DFT results

[PBEsol] ordered Sr0.5Ca0.5MnBi2 (space group #99), ε_[100] = -2.4%, uniaxial (remark: not the ground state): volume = 27.1 Å³ per atom
[PBE+U] K3Co2O4 (space group #63): volume = 16.9 Å³ per atom
[r2SCAN] tetragonal perovskite PbTiO3, at 16 gigapascals: volume = 11.5 Å³ per atom [lab value: PbTiO3 (P4mm) at ambient pressure: volume = 12.62 Å³/atom (298 K, diffraction)]
[PBEsol] Ca3Ag3P2As (space group P-6), -3% uniaxial strain along [1-100]: volume = 19.3 Å³ per atom
[PET-OMAD-S (machine-learned potential)] Be2RuPt (space group #123): volume = 10.8 Å³ per atom
[r2SCAN+D3(BJ)] calomel (HgCl): volume = 27.2 Å³ per atom [lab value: volume = 27.35 Å³/atom (diffraction)]
[PET-OMat-S (machine-learned potential)] Zn3SSe2 (space group #71): volume = 18.5 Å³ per atom
[PBE] WSe3 (space group #129) (remark: doubtful: it relaxed to a cell whose proportions differ from the given one's by over 8%): volume = 38.0 Å³ per atom
[PET-OMat-S (machine-learned potential)] m-ZrO2, -0.5% biaxial strain parallel to (010): volume = 12.0 Å³ per atom [lab value: unstrained ZrO2 (P21/c): volume = 11.88 Å³/atom (diffraction)]
[PBE+U] Ba4MoCr3O12 (space group #139): volume = 13.1 Å³ per atom
[PBE] HfTi2Ta3N6 (space group #25), ε_[001] = -1.5%, uniaxial: volume = 10.5 Å³ per atom
[PET-OMAD-S (machine-learned potential)] ordered HfS1.75Se0.25 (space group #160): volume = 22.4 Å³ per atom
[LDA] rock-salt ZrC (space group #225), ε_[001] = +1.5%, uniaxial: volume = 12.6 Å³ per atom [lab value: unstrained ZrC (Fm-3m): volume = 12.98 Å³/atom (298 K, diffraction)]
[PBEsol] Cu6ZnGe (space group P-6m2): volume = 12.0 Å³ per atom
[PBEsol] ordered CoGe0.25Si0.75 (space group #146), -2% biaxial strain parallel to (10-10): volume = 10.6 Å³ per atom
[PET-OMat-S (machine-learned potential)] CoNi2Cu (space group #187): volume = 11.0 Å³ per atom
[PET-OMat-S (machine-learned potential)] BaFe2P2 (space group #139), at 10 gigapascals: volume = 16.4 Å³ per atom [lab value: BaFe2P2 (I4/mmm) at ambient pressure: volume = 18.35 Å³/atom (diffraction)]
[MACE-MPA-0 (machine-learned potential)] Hf3Nb2C5 (space group #166), +0.8% biaxial strain parallel to (0001): volume = 12.2 Å³ per atom
[PBE] ZrNb5 (space group P2/m), +0.75% uniaxial strain along [010]: volume = 18.8 Å³ per atom
[LDA] rutile TiO2 (space group P42/mnm), +3% uniaxial strain along [001]: volume = 10.1 Å³ per atom [lab value: unstrained TiO2 (P42/mnm): volume = 10.41 Å³/atom (diffraction)]
[GFN1-xTB (tight binding)] SiC3 (space group Imm2), +1% uniaxial strain along [100]: volume = 8.4 Å³ per atom
[PET-OMat-S (machine-learned potential)] Sn2Si4C5Ge (space group #6), ε_[100] = -1%, uniaxial: volume = 13.8 Å³ per atom
[LDA] ordered Sn0.5Ge0.5S0.5Se0.5 (space group #6): volume = 22.4 Å³ per atom
[PBE] ZrGeSi (space group #3), at 8 gigapascals: volume = 16.4 Å³ per atom